Formula  Space group  System  expt.  Functional  Remark  Result
Cr2InC  R3m  -  -  HISS  -  density of states N(E) averaged over approximately E_F ± 0.2 eV 0.236 states/eV per atom; avg. Fermi velocity v_F 4.956 10⁵ m/s
skippenite (Bi2Se2Te)  R-3m  -  volume 29.43 Å³/atom (diffraction)  GFN1-xTB (tight binding)  -  volume per atom 27 Å³ per atom
MnAg2Sn  Fm-3m  in the unit cell of MnPd2Sn  -  r2SCAN meta-GGA  -  mean NN distance 2.769 Å; ⟨d⟩ from the Ag site to its 8 NNs 2.769 Å
Ta2NbGa2  P4/mbm  -  -  PET-OMat-S (machine-learned potential)  without LO-TO splitting  highest optical phonon frequency at Γ 295 cm⁻¹
Mg2SSe  I41/amd  -  -  r2SCAN meta-GGA  -  volume per atom 19 Å³ per atom
CrCo2  Cmcm  -2% (001) biaxial strain  -  DFT (PBEsol)  -  volume per atom 10 Å³ per atom
Ni4Cu3  I4/mmm  +1.5% biaxial strain parallel to (001), zero out-of-plane strain  -  DFT (PBEsol)  -  net magnetic moment μ 0.2 μ_B/atom
In3PSb2  Cm  -  -  r2SCAN meta-GGA  doubtful: the cells may differ in a second way, such as a distortion that only some of them made, so their differences needn't come from the stated change  density of states N(E) averaged over approximately E_F ± 0.2 eV 0.306 states/eV per atom